First-principles data

PET-OMat-S (machine-learned potential) run on Ir3Se2Te4 [#12], uniaxial strain ∥ [100]: +0.75% finished: strain energy = 0.537 meV per atom, applied uniaxial stress (σ > 0 for tension) = 0.903 GPa
r²SCAN run on Ti2Fe2Ir2AlGa [#115] finished: bulk modulus B = 233 GPa
LAK run on Be8ZrTa3 [#69] finished: near-Fermi-level density of states (DOS, window half-width ≈ 0.4 eV) = 0.329 states/eV per atom
HSE06 run on Ti3Rh [#63] (remark: without LO-TO splitting) finished: maximum zone-center phonon frequency (no LO-TO splitting) = 359 cm-1
PET-OMat-S (machine-learned potential) run on Fe2CoSn [#216] finished: softest optical mode frequency at q = 0 (negative if unstable) = 176.6 cm-1
r²SCAN run on Ni5In2Bi [#139] finished: atomic volume = 14.6 A^3/atom
HSE06 run on Sr2HfSnO6 [#12], at 10 gigapascals finished: computed energy band gap = 6.48 eV
MEAM (force field) run on Mn6FeCo5 [Immm] (remark: without LO-TO splitting) finished: maximum zone-center phonon frequency (no LO-TO splitting) = 260 cm-1
r²SCAN run on BaNbS3 [Pm-3m] finished: cell parameter a = 4.877 Å, mass per unit volume = 4.673 g/cm^3, average distance from each atom to its closest neighbor = 2.641 Å, shortest bond length from S to its first coordination sphere = 2.439 Å, distance from sulfur to the furthest atom in its first coordination sphere = 2.439 Å
SevenNet-0 (machine-learned potential) run on CrPt2 [#71] (remark: not the ground state; doubtful: it relaxed to a cell whose proportions differ from the given one's by over 8%) finished: formation energy per atom = -0.26 eV per atom
LDA run on CsVSe2 [C2/c], spins alternating (010) planes finished: computed energy band gap = 0.00 eV
DD-RSH-CAM run on α-carbon monoxide, uniaxial strain ∥ [001]: -3.6% (remark: doubtful: the cells may differ in a second way, such as a distortion that only some of them made, so their differences needn't come from the stated change) finished: computed energy band gap = 12.82 eV
PBEsol+U+SOC run on RbMnSb [#129] finished: largest local magnetic moment (spin contribution) = 4.370 Bohr magnetons, maximum absolute local orbital moment = 0.024 Bohr magnetons; vs lab value: ordered moment = 4.22 μB (powder, for Mn, 9.9 K, neutron diffraction)
mTASK run on SnSiTe3 [#162], biaxial ε∥ = -0.75%, (0001) plane finished: computed energy band gap = 0.00 eV
HSE06 run on ordered ZnS0.5Te0.5 [#122] finished: atomic volume = 24.1 A^3/atom
r²SCAN run on Sr2Cu2MgO2Se2 [I4/mmm], at 16 GPa finished: electron effective mass = 0.40 m0
PET-OMat-S (machine-learned potential) run on PuCd3 [Pm-3m] (remark: not the ground state) finished: formation energy per atom = -0.03 eV per atom
r²SCAN run on Fe5Si [#189], with the lattice vectors of Ni5Si finished: near-Fermi-level density of states (DOS, window half-width ≈ 0.2 eV) = 0.881 states/eV per atom, spin polarization near EF = -53.63 %, largest local magnetic moment (spin contribution) = 2.471 Bohr magnetons
rev-vdW-DF2 run on ZnSn3O4 [P4mm] finished: electron effective mass = 0.57 m0
r²SCAN run on PbSbSe2I [C2/m], at 4.5 GPa finished: hole conductivity effective mass (directional harmonic mean) = 0.459 m0
MS-PBEl run on RuPdSi [#129] (remark: doubtful: it relaxed to a cell whose proportions differ from the given one's by over 8%) finished: formation energy per atom = -0.29 eV per atom
r²SCAN run on PdSnF6 [#166] finished: hole conductivity effective mass (directional harmonic mean) = 1.724 m0
PET-OMat-S (machine-learned potential) run on Au5AgSb [#123] finished: bulk modulus B = 96 GPa
r²SCAN run on TaMoIr2Co4 [#38] finished: atomic volume = 12.9 A^3/atom
SevenNet-0 (machine-learned potential) run on UPdIn [P-62m] finished: formation energy per atom = -0.26 eV per atom
PET-OMAD-S+D3(BJ) (machine-learned potential) run on AuCd2InSe4 [#121] finished: formation energy per atom = -0.31 eV per atom
r²SCAN run on Ni3AgSn2Sb [#8], biaxial ε∥ = -3%, (100) plane finished: near-Fermi-level density of states (DOS, window half-width ≈ 0.2 eV) = 0.448 states/eV per atom, strain energy = 15.39 meV per atom, mean in-plane normal stress in the tension-positive convention = -4.588 GPa
rVV10 run on VBr2Cl [Ama2], on the lattice of TiBr2Cl finished: near-Fermi-level density of states (DOS, window half-width ≈ 0.2 eV) = 0.789 states/eV per atom, spin polarization near EF = 91.29 %, largest local magnetic moment (spin contribution) = 1.798 Bohr magnetons
HSE12 run on ordered InAs0.875Sb0.125 [#115], biaxial ε∥ = +3.6%, (001) plane (remark: doubtful: the k-mesh, or the interpolation on it, may be too coarse) finished: strain energy = 21.11 meV per atom, mean in-plane normal stress in the tension-positive convention = 2.954 GPa
r2SCAN+rVV10 run on CdGeSe [#156] finished: near-Fermi-level density of states (DOS, window half-width ≈ 0.2 eV) = 0.317 states/eV per atom, average vF = 6.952 10⁵ m/s
HSE06@PBE run on ordered ZnS0.5Se0.5 [#160], at 1.5 gigapascals finished: computed direct gap Eg,dir = 2.605 eV
optB88-vdW run on CrRu2MgZn [#59], biaxial ε∥ = +2.25%, (100) plane finished: computed energy band gap = 0.00 eV